We ran DFT (PBEsol) on pseudobrookite MgTi₂O₅ and found that its heat of formation is -3.1 eV atom⁻¹. As measured, it has a formation enthalpy of -2508.1 kJ/mol, or -3.2493 eV/atom (298 K).
When Li2Ag8Pb5Mg5S20 (space group C2) is calculated with r2SCAN+rVV10, the rigidity modulus is 13 GPa and the Young's modulus (Y) is 36 GPa.
When CrB-type PrNi is calculated with r2SCAN meta-GGA, the average volume per atom is 22 Å^3/atom. In experiments on PrNi (Cmcm), the volume is 22.06 Å³/atom (diffraction).
When MoReP₂ (space group Pmc2₁) is calculated with revTPSS, the volumetric mass density is 10.35 g/cm^3 and the electronic density of states at the Fermi level N(EF) is 0.78 per eV per atom.
When ZrGeO4 (space group I41/a) is calculated with r2SCAN, without spin-orbit coupling, at 300 K, the conduction-band density of states effective mass is 3.87 m_0 and the m*_DOS,h is 9.22 m_0.
When Ba₃PtTe₂ (space group Fddd) is calculated with r2SCAN meta-GGA, the heat of formation is -1.6 eV atom⁻¹.
We ran r2SCAN+rVV10 on Sr₂Bi₂O₇ (space group Imma) and found that its rigidity modulus is 66 GPa and its Young's modulus (Y) is 167 GPa.
We ran HSE06 hybrid DFT on Ti2SnO6 (space group P-31m) and found that its heat of formation is -2.6 eV atom⁻¹.
We ran r2SCAN+rVV10 on TlAgTe2 (space group P4/nmm) and found that its heat of formation is -0.2 eV atom⁻¹. Measurements on TlAgTe2 (phase not stated) find a formation enthalpy of -62.1 kJ/mol (298 K, EMF).
We ran r2SCAN meta-GGA on the (0001) surface of BaSr2Mg2Cu2As2P2 (space group P-3) and found that its surface energy γ is 0.7 J/m2.
When BiSe (space group R3̄m) is calculated with r2SCAN+D4, the average volume per atom is 30 Å^3/atom. Experiment gives BiSe (Fm-3m) a volume of 26.87 Å³/atom (diffraction).
We ran r2SCAN meta-GGA on the (01-12) surface of BaZnO2 (space group P3121) and found that its adsorption energy of intact CH₄ (r²SCAN) is -0.17 eV.
When CsK2Pd4Sn2 (space group Fmm2) is calculated with PBEsol, for its lowest face, the surface energy is 0.08 J/m2 and the Φ is 1.83 eV.
We ran r2SCAN meta-GGA on a (311)-oriented ScVOs₂ surface (space group Fm3̄m) and found that its surface energy γ is 2.9 J/m2.
When Li₅Zn₂GaN₄ (space group I4̄) is calculated with r2SCAN meta-GGA, the rigidity modulus is 93 GPa and the Young's modulus (Y) is 220 GPa.
We ran r2SCAN+rVV10 on KNaSi₂O₅ (space group P1̄) and found that its Wulff-shape surface energy Σγ_hkl A_hkl/ΣA_hkl is 0.44 J/m2, its Wulff area ratio A_{hkl}/A_total for the dominant form is 40 %, its Wulff shape flatness is 1.11, its elongation of the equilibrium morphology is 2.6, its sphericity of the equilibrium crystal shape is 0.76 and its formation energy at a particle size of 5 nm is -2.663 eV atom⁻¹.
We ran HSE06 hybrid DFT on Ag₂GeSeS₂ (space group Cmc2₁) and found that its calculated E_gap is 1.5 eV.
We ran r2SCAN meta-GGA on a (111)-oriented ZnSiN₂ surface (space group P4̄2c) (remark: may be polar) and found that its surface energy γ is 2.8 J/m2.
When ZrIr₂Zn (space group P4/mmm) is calculated with HSEsol, the average volume per atom is 15 Å^3/atom.
When CdAs₂O₆ (space group P3̄1m) is calculated with HSE06 with spin-orbit coupling where it matters, over all directions, the me* is 0.30 m_0.
We ran r2SCAN meta-GGA on Ac₄Bi₂O (space group I4/mmm) and found that its heat of formation is -1.4 eV atom⁻¹.
We ran r2SCAN meta-GGA on Sc₂CSe (space group R3̄m) and found that its net magnetization is 0.0 Bohr magnetons per atom.
We ran HSE06 hybrid DFT on YBiSeS₂ (space group R3m) and found that its calculated E_gap is 1.6 eV.
We ran r2SCAN meta-GGA on Cu at infinite dilution in Re₂B₃ (space group P3̄m1) and found that its solution enthalpy ΔH_sol of copper is 2.36 eV, its solution energy of Cu at the solubility limit is 2.36 eV, its misfit volume of Cu is -1.7 Å^3 and its excess of the dissolution enthalpy at saturation over its element-referenced value is 0.00 eV.